compound; symmetry; case; theory; remark; result; experimental value
ordered Sc0.5Al0.5N; P4/nmm; -; PET-OMAD-S (machine-learned potential); -; bulk modulus B 215 GPa; -
Ga2AlBAs4; P3m1; -; PBEsol; -; "c44 37.94 GPa; Poisson's ratio (Voigt–Reuss–Hill average) 0.256; hardness (Vickers, empirical estimate) 6.899 GPa; longitudinal acoustic velocity (polycrystalline average) 5.355 km s⁻¹; transverse wave speed cT in a polycrystalline solid 3.067 km s⁻¹; θD^el 371.4 K"; -
Rb2AgAlCl6; Fm-3m; -; PBEsol; -; mean atomic volume 24.9 Å³ per atom; -
YSc3In2N6; P3m1; -; HISS; without LO-TO splitting; highest-frequency Γ mode without LO–TO splitting 688 1/cm; -
Cs2PbClBr5; I4mm; -; LDA; -; E_form -1.52 eV/atom; -
CdAgCl3; P-31m; -; HSE06; -; calculated minimum vertical band gap 3.743 eV; -
MgRuZn; Imma; -; PET-OMat-S (machine-learned potential); -; bulk modulus B 115 GPa; -
KLaSn2O6; Imm2; -; r2SCAN+D3(BJ); -; "lowest optical phonon frequency at Γ (imaginary shown as negative) -79.22 1/cm; average high-frequency dielectric constant 4.218; directionally averaged long-wavelength refractive index 2.054"; -
MnCoPtNi; P-1; -; HSE06; -; calculated bandgap 0.00 eV; -
Sn3SSe5; P3m1; -; r2SCAN+D3(BJ); -; average electron effective mass 0.35 m_e; -
SrGe2Se3; P-3m1; -; LDA; -; "c13 47.14 GPa; c33 102.4 GPa; c44 58.65 GPa; Poisson's ratio (Voigt–Reuss–Hill average) 0.240; longitudinal acoustic velocity (polycrystalline average) 4.584 km s⁻¹; transverse wave speed cT in a polycrystalline solid 2.682 km s⁻¹"; -
Ga5As4Bi; Imm2; -; PET-OMat-S (machine-learned potential); -; "G_VRH 32.47 GPa; E_VRH 80.70 GPa; Poisson's ratio (Voigt–Reuss–Hill average) 0.242; longitudinal acoustic velocity (polycrystalline average) 4.142 km s⁻¹; transverse wave speed cT in a polycrystalline solid 2.415 km s⁻¹; θD^el 270.7 K"; -
V2Ag5Au3; Amm2; -; r2SCAN; doubtful: two programs disagree under PBEsol; "largest atomic spin magnetic moment 2.321 μB; mixing energy relative to VAu4 and VAg4 in the I4/mmm structure -75.00 meV per atom"; -
ordered KNa0.5Li0.5ZnSe2; C222; -; HSE06; -; "unit-cell edge length a 5.982 Å; b 13.97 Å; lattice parameter c 5.983 Å; crystallographic density Dx 3.685 g/cm^3; average distance from each atom to its closest neighbor 2.734 Å"; -
InAl2NP2; Imm2; -; PBE0-1/3; -; calculated bandgap 2.97 eV; -
MgTaCo2; P4/mmm; -0.8% biaxial strain in the (001) plane; HISS; doubtful; "strain energy 1.439 meV per atom; mean biaxial stress (tension positive) -1.980 GPa"; -
PdNiGe; P4/nmm; uniaxially strained by -1% along [001]; r2SCAN; -; "ρph(300 K) in the ab plane 10.91 micro-ohm cm; phonon-limited resistivity along the c axis at room temperature 11.94 micro-ohm cm; electron-phonon coupling strength λ 0.119; electron mean free path λ (300 K) 25.14 nm"; -
ordered PbSe0.5Te0.5; R-3m; (0001) plane strained biaxially by +1.5%; HISS+SOC; -; mean atomic volume 31.8 Å³ per atom; -
AlSn3Cu2; Fmm2; -3.6% uniaxial strain along [010], other dimensions held; MACE-MPA-0 (machine-learned potential); -; "strain energy 8.208 meV per atom; uniaxial tensile stress (negative in compression) -3.815 GPa"; -
Hf2GaC; R3m; -; PBEsol; -; bulk modulus B 146 GPa; -
Sr2AgAuO4; C2/m; (100) plane strained biaxially by +0.5%; PET-OMat-S (machine-learned potential); -; mean atomic volume 16.3 Å³ per atom; -
GdAgGa2Al; I-4m2; -; PBEsol; -; "N(E) within ~0.2 eV of EF 0.291 states/eV per atom; degree of spin polarisation around EF -26.92 %; G_VRH 55.16 GPa; E_VRH 137.3 GPa; c11 148.6 GPa; c12 49.65 GPa"; -
Ti2Hf3WC3; P3m1; -; PET-OMAD-S (machine-learned potential); -; "G_VRH 75.68 GPa; E_VRH 194.5 GPa; c11 314.1 GPa; c12 74.23 GPa; c13 71.05 GPa; c33 295.4 GPa"; -
NaAg4Br5; I4/mmm; (001) plane strained biaxially by -0.8%; HSE06; -; lattice strain Δd/d0 of the (001) planes 0.850 %; -
defect chalcopyrite CdAl2Te4; -; -; PET-OMat-S (machine-learned potential); -; E_form -0.48 eV/atom; -
BeCN2; I-4m2; +2% uniaxial strain along [001], other dimensions held; r2SCAN; -; "average distance from each atom to its closest neighbor 1.363 Å; smallest first-neighbour distance of carbon 1.227 Å; longest C–X distance (X = first-shell neighbor) 1.227 Å"; -
Sn8PbSi; I-4; at the lattice parameters of Sn8GeSi; MS-B86bl; -; N(E) within ~0.2 eV of EF 0.033 states/eV per atom; -
9R-BaRuO3; R-3m; under uniaxial strain of -3.6% in the [11-20] direction, other dimensions fixed; PBEsol; without LO-TO splitting; highest-frequency Γ mode without LO–TO splitting 732 1/cm; unstrained BaRuO3 (9-layer polytype, R-3m): highest zone-centre phonon 625 cm⁻¹ (single crystal, 300 K, Raman scattering)
Sr3AsFBr2; P4/mmm; -; PET-MAD-S 1.6 (machine-learned potential); without LO-TO splitting; highest-frequency Γ mode without LO–TO splitting 199 1/cm; -
Sr6Ag3AlSn2; C2; -; MACE-MPA-0 (machine-learned potential); -; "G_VRH 10.97 GPa; E_VRH 28.42 GPa; ω_max(Γ) of the simulation cell 210.4 1/cm; mixing energy relative to Sr2AgAl and Sr2AgSn in the Amm2 structure -0.773 meV per atom; Poisson's ratio (Voigt–Reuss–Hill average) 0.296; longitudinal acoustic velocity (polycrystalline average) 2.882 km s⁻¹"; -
NbPt2S5Se; P3m1; -; r2SCAN+D3(BJ); -; "crystallographic density Dx 6.828 g/cm^3; average distance from each atom to its closest neighbor 2.430 Å; unit-cell edge length a 3.511 Å; lattice parameter c 16.45 Å; mean distance d_avg of the 6 nearest atoms from the Nb site 2.552 Å"; -
Sr3Ca3SnS8; R-3m; -; PBEsol; without LO-TO splitting; highest-frequency Γ mode without LO–TO splitting 268 1/cm; -